First-principles data

DFT (r2SCAN) run on ScTe4 [P4/mcc], (1 0 0) face, 12.6 Å thick film finished: mean NN distance = 2.838 Å, geometric slab thickness excluding atomic radii = 10.40 Å, minimum atomic pair distance r_min = 2.763 Å
PBE0 run on RaCuB2O5 [C2], Au substituting for Cu, 1 in 6 (remark: doubtful) finished: computed largest energy gap near the Fermi level = 3.084 eV
N12 run on HfZr2 [P6/mmm], neutral Hf interstitial, 36-atom cell finished: average DOS within approximately ±0.4 eV of the Fermi level = 0.971 states/eV per atom
DFT (r2SCAN) run on CrMo7 [R-3m], neutral antisite Mo on the Cr sublattice, 32 atoms/cell finished: average outward breathing displacement of the defect's nearest neighbours = 0.027 Å, maximum host-atom displacement = 0.032 Å
DFT (PBEsol) run on Sn4AgAuCo2 [C2/m] finished: ΔH_f = -0.11 eV per atom
GAM run on Hf3Si2 [P4/mbm], (1 0 1) face, 6.4 Å thick film finished: work function Φ = 3.62 eV
DFT (r2SCAN) run on Sr3Ga2As4 [C2/c] finished: a = 13.55 Å, unit cell dimension b = 10.52 Å, lattice constant c = 6.838 Å
r²SCAN+rVV10 run on L12 Fe3Ga [Pm-3m] finished: volume per atom = 12.0 Å³ per atom [observed: volume = 12.45 Å³/atom (diffraction)]
hybrid DFT (HSE06) run on In3Au6Sb2 [P21/c] finished: average DOS within approximately ±0.4 eV of the Fermi level = 0.275 states/eV per atom
DFT (LDA) run on niobium(IV) selenide [P63/mmc], Ta-for-Nb substitution (site 1 of 2), substituted fraction x = 1/12 finished: average DOS within approximately ±0.4 eV of the Fermi level = 0.650 states/eV per atom
hybrid DFT (HSE06) run on L12 Rh3Ti, Cu-for-Rh substitution, substituted fraction x = 1/24 finished: average DOS within approximately ±0.4 eV of the Fermi level = 0.545 states/eV per atom
EAM (force field) run on AuAgPt8 [P2/m] finished: VRH shear modulus G = 50.51 GPa, VRH-averaged elastic modulus E = 141.0 GPa, largest normal-mode wavenumber at the simulation cell's Brillouin-zone center = 192.4 cm^-1, mixing energy relative to Pt4Ag and Pt4Au in the R-3m structure = -4.057 meV/atom, VRH Poisson's ratio = 0.395, longitudinal wave velocity of the polycrystalline aggregate = 3.801 km/s
WC run on Y5Si3 [P63/mcm] finished: average DOS within approximately ±0.4 eV of the Fermi level = 0.677 states/eV per atom
DFT (PBEsol) run on ZnSc6Sb2 [P-62m] finished: bulk elastic modulus = 78 GPa
DFT (r2SCAN) run on Sn2InFe3 [Cmmm] (remark: not the ground state) finished: longitudinal wave velocity of the polycrystalline aggregate = 4.627 km/s, v_t (polycrystal) = 2.724 km/s, Debye temperature derived from elastic moduli = 342.0 K
SOGGA run on VCo2Ga3 [P4/mmm], Si substituting for Ga (13-fold site), 1 in 12 (remark: doubtful: it includes the strain energy of another functional's geometry) finished: ΔE_sub = -0.48 eV